Simulation summary

[rVV10] C7H5Br2NO2 (space group P-1), +3% uniaxial strain along [001]: reciprocal of the direction-averaged inverse hole effective mass = 3.223 m_e, energy relative to the unstrained structure = 0.095 meV per atom, tension-positive uniaxial stress = 0.067 GPa
[TASK] Mg5Zr4 (space group I4/mmm, no. 139), (110) in-plane biaxial strain of +1%: electronic DOS in a window of about ±0.2 eV centered on the Fermi energy = 0.507 states/eV per atom
[DFT-r2SCAN] NbW2S6 (space group Cm, no. 8): electronic DOS in a window of about ±0.2 eV centered on the Fermi energy = 0.307 states/eV per atom
[PET-OMat-S (machine-learned potential)] CeNi2P2 (space group I4/mmm, no. 139), (100) in-plane biaxial strain of -1.6%: energy relative to the unstrained structure = 6.307 meV per atom, mean in-plane stress (negative in compression) = -4.330 GPa
[BEEF-vdW] Ti4MnPd3 (space group P4/mmm, no. 123): electronic DOS in a window of about ±0.2 eV centered on the Fermi energy = 1.130 states/eV per atom
[DFT-PBEsol] CuAg4 (space group Immm, no. 71): K_0 = 126 GPa
[DFT-PBEsol] V2WCr2 (space group R-3m, no. 166): electronic DOS in a window of about ±0.2 eV centered on the Fermi energy = 0.591 states/eV per atom, G_H = 94.12 GPa, E_Hill = 251.1 GPa, C11 = 372.4 GPa, C12 = 177.7 GPa, C13 = 207.2 GPa
[DFT-PBEsol] NaCuMnSe2 (space group Cm, no. 8) (remark: doubtful): reciprocal of the direction-averaged inverse hole effective mass = 0.346 m_e
[DFT-HSE06] CaLi2SiTe4 (space group I-42m, no. 121): calculated lowest direct bandgap = 1.062 eV, reciprocal of the direction-averaged inverse hole effective mass = 0.372 m_e
[EAM (force field)] CuCo2Ni (space group I-4m2, no. 119): K_0 = 167 GPa
[DFT-r2SCAN] Pd6CoAl2 (space group Fmmm), -2% biaxial strain in the (001) plane (remark: doubtful: the cells may be in different spin or electronic states, so their differences needn't come from the stated change): magnetization M = 0.28 μB/atom
[r2SCAN+D3(BJ)] CO2 (space group P4_2/mnm, no. 136), under 1.5 GPa (remark: doubtful): reciprocal of the direction-averaged inverse hole effective mass = 2.516 m_e
[DFT-HSE06] SrMnIn3 (space group Pm-3m, no. 221), uniaxial [001] strain of +2%: highest spin magnetic moment among all atomic sites = 3.747 μB
[HISS] GdY3Al4O12 (space group Pm, no. 6): reciprocal of the direction-averaged inverse hole effective mass = 0.980 m_e, highest spin magnetic moment among all atomic sites = 6.927 μB
[DFT-PBEsol] β-TaNO (space group P21/c), at 20 GPa: mean atomic volume = 9.9 A^3/atom [expt.: TaNO (P21/c) at ambient pressure: volume 10.66 Å³/atom (diffraction)]
[SevenNet-l3i5 (machine-learned potential)] BaNi2Ge (space group P6_3/mmc, no. 194): frequency of the lowest Γ-point optical mode (negative values denote imaginary frequencies) = 35.48 cm⁻¹
[DFT-r2SCAN] MgCeRu2P2 (space group P-3m1): electronic DOS in a window of about ±0.2 eV centered on the Fermi energy = 0.782 states/eV per atom
[DFT (LDA)] face-centered cubic Ir, (110) in-plane biaxial strain of +3%: electronic DOS in a window of about ±0.2 eV centered on the Fermi energy = 0.955 states/eV per atom, mean Fermi velocity ⟨v_F⟩ = 7.567 10⁵ m/s, energy relative to the unstrained structure = 61.92 meV per atom, mean in-plane stress (negative in compression) = 22.51 GPa
[DFT-r2SCAN] Bi2Te3O10 (space group C2/c, no. 15): crystal density = 6.532 g/cm^3, mean nearest-neighbor separation = 1.908 angstrom, lattice constant a = 16.27 angstrom, lattice constant b = 7.827 angstrom, c-axis lattice parameter = 8.208 angstrom, conventional unit-cell parameter β = 110.8 deg
[DFT-r2SCAN] BaCuPTe4 (space group I-4) (remark: doubtful: the gap is so narrow that the bands may be inverted): CBM effective mass = 1.16 m_e
[MACE-MPA-0 (machine-learned potential)] TiBi2RuO6 (space group R3, no. 146): frequency of the lowest Γ-point optical mode (negative values denote imaginary frequencies) = 36.37 cm⁻¹
[DFT-HSE06] TaAl (space group Pm-3m, no. 221): calculated bandgap = 0.00 eV [expt.: TaAl (phase not stated): band gap 0 eV (metallic, no gap)]
[GW (G0W0@r2SCAN)] MgHg3S4 (space group R3m): calculated lowest direct bandgap = 0.735 eV
[DFT-PBEsol] Cu2HgSiSeS2Te (space group Cm, no. 8) (remark: doubtful): CBM effective mass = 0.18 m_e
[DFT-PBEsol] SnGe3Se4 (space group Pmmm): R at 589 nm = 72.69 %, refractive index at 589 nm = 4.446, imaginary refractive index (589 nm) = 5.955, refractive index at 193 nm = 1.273, imaginary refractive index (193 nm) = 1.582
[DFT (LDA)] AgAl3 (space group P6_3/mmc, no. 194), using the RuAl3 cell parameters: electronic DOS in a window of about ±0.2 eV centered on the Fermi energy = 0.438 states/eV per atom
[DFT-r2SCAN] MnCoC2 (space group Pm, no. 6): enthalpy of formation = 0.49 eV atom⁻¹
[DFT-PBEsol] Ca2HfSc3Ir4 (space group C222): electronic DOS in a window of about ±0.2 eV centered on the Fermi energy = 0.442 states/eV per atom
[MACE-MPA-0 (machine-learned potential)] LiSc2BiO6 (space group R3), R3 order with 12% unlike pairs: C44 = 29.91 GPa, max. Γ phonon freq. (computed cell) = 678.4 cm⁻¹, relative energy taking the R3 atomic ordering with 100% unlike-species pairs as zero = 48.81 meV per atom, isotropic Poisson ratio (VRH) = 0.306, longitudinal wave velocity of the polycrystalline aggregate = 5.164 km/s, S-wave velocity of the polycrystalline material = 2.732 km/s
[DFT-HSE06] AmOBr, two-dimensional (2D) nanosheet, under an in-plane biaxial strain of +1.5%: magnetization M = 2.00 μB/atom
[DFT-PBEsol] GaAl3P3Sb (space group R3m, no. 160): CBM effective mass = 0.22 m_e
[DFT-r2SCAN] LuBiO4 (space group P2/c, no. 13): calculated bandgap = 0.95 eV